In experiments on Ta2O5 (phase not stated), the formation enthalpy is -2099.6 kJ/mol. At the DFT (PBEsol) level, Ta₂O₅ in C2/m (started as C2/m) (remark: doubtful: it includes the strain energy of another functional's geometry) shows an energy of formation of -2.82 eV/atom.

At the TPSS level, GaAgPtMg in F4̄3m shows a volume of 16.2 Å³/atom.

According to DFT (PBE), Bi₃NiPt₂Lu₃ in Imm2 has a volume of 24.2 Å³/atom.

Experiment gives ZnSiO3 (phase not stated) a formation enthalpy of -306.95 kcal/mol (298 K). According to DFT (PBE), ilmenite-type ZnSiO₃ in R3̄ (remark: doubtful: it includes the strain energy of another functional's geometry) has an energy of formation of -2.10 eV/atom.

At the rigid-ion Morse (force field) level, ZrSi₂O₆ in C222 shows a volume of 17.7 Å³/atom.

At the DFT (PBEsol) level, ZrNbCSi in R3m shows a volume of 14.8 Å³/atom.

In experiments on Mo2Se3Te (alloy, P63/mmc), the optical gap is 1.42 eV (1 layer, photoluminescence peak). At the HSE06@PBE level, Mo2Se3Te in P3m1 (-0.75% uniaxial strain along [0001]) shows a calculated band gap of 0.96 eV.

Experimentally, unstrained BiTeCl (polar hexagonal layered, P63mc) has a band gap of 0.7 eV (optical spectroscopy). According to GW (G0W0@LDA), BiTeCl in P6₃mc (+1.6% biaxial strain in the (0001) plane, other dimensions held) has a calculated smallest direct gap of 1.712 eV.

According to DFT (PBE), InLiOTe in Pmm2 has a density of states within about 0.2 eV of the Fermi level of 0.261 states/eV per atom, a mean Fermi velocity of 4.488 10⁵ m/s, a shear modulus (Hill average) of 12.82 GPa, a Young's modulus (Hill average) of 34.27 GPa, a Poisson's ratio (Hill average) of 0.336 and a longitudinal speed of sound in a polycrystal of 3.225 km/s.

According to PBE0, GaYSb2 in P3m1 has a calculated smallest direct gap of 1.306 eV.

Experimentally, CdS (P63mc) has a band gap of 2.4 eV (bulk). At the HSE06@PBE level, wurtzite CdS in P63mc shows a calculated smallest direct gap of 2.114 eV.

At the PET-MAD-S 1.6 (machine-learned potential) level, AgGaSeS in I212121 (-2% biaxial strain in the (001) plane) shows a volume of 22.8 Å³/atom.